Within HSE06, Al2Ga3N2P3 in I-4m2 (remark: doubtful: it includes the strain energy of another functional's geometry) is found to have a ΔEf of -0.52 eV per atom.

Al2Ga3N3As2 in R3m was studied in PBEsol, where its ΔEf equals -0.35 eV per atom.

Within r²SCAN-L, the point defect Re_Zn in LiNbO3-type SnZnO3 (1 in 8) (remark: doubtful: it includes the strain energy of another functional's geometry) is found to have a substitution energy E_sub of 3.59 eV.

low-temperature monoclinic BiPO4 was studied in PBEsol+U, where its calculated largest gap near EF equals 3.778 eV and its calculated energy separation between the highest filled and lowest empty states equals 3.778 eV. Measurements on it find a band gap of 4.49 eV (powder, diffuse reflectance).

Within HSE06, a (10-10) slab of PdGdSb (about 8 Å thick, with Pt for the outermost Pd) is found to have a calculated Eg of 0.00 eV.

Within LDA, HfNiP2 in P4/nmm is found to have an electronic density of states near the Fermi level (within about 0.4 eV) of 0.508 states/eV per atom.

Within HSE06, CuRaB2O5 in C2 (remark: doubtful) is found to have a calculated largest gap near EF of 3.840 eV.

Within PBEsol, an Y4Ge2N(001) slab in I4/mmm (22.6 Å film) is found to have a work function φ of 2.89 eV.

an Al3AgSc3Ge2(10-10) slab in P-62m (5.8 Å film) was studied in LDA (remark: doubtful: it includes the strain energy of another functional's geometry), where its γ_surf equals 1.43 J/m^2.

Within HSE12, Pd7Te in Fm-3m is found to have an electronic density of states near the Fermi level (within about 0.4 eV) of 0.772 states/eV per atom.

The point defect Ge_Si in Al3Fe2Si in Fd-3m (1 in 4) was studied in LDA (remark: doubtful: it includes the strain energy of another functional's geometry), where its substitution energy E_sub equals 0.97 eV.

Within r2SCAN, the point defect Ga_Zn (site 1 of 2) in BiZn2Au10 in P-1 (1 in 4) (remark: doubtful: it includes the strain energy of another functional's geometry) is found to have a substitution energy E_sub of 0.15 eV.

Hg2GeTe4 in Fmm2 was studied in PET-MAD-S 1.6 (machine-learned potential), where its average volume per atom equals 35.3 Å³/atom.

Within PET-OMAD-S (machine-learned potential), Sc2Sb2SeS in P4mm is found to have an average volume per atom of 21.7 Å³/atom.

Within HSE06, a (0001) slab of Au3Sb2 (about 8 Å thick, with Ni for the outermost Au) is found to have an electronic density of states near the Fermi level (within about 0.2 eV) of 0.590 states/eV per atom.

an AuMgCa2(110) slab in P4/mmm (7.6 Å film) was studied in HSE06, where its work function φ equals 2.78 eV.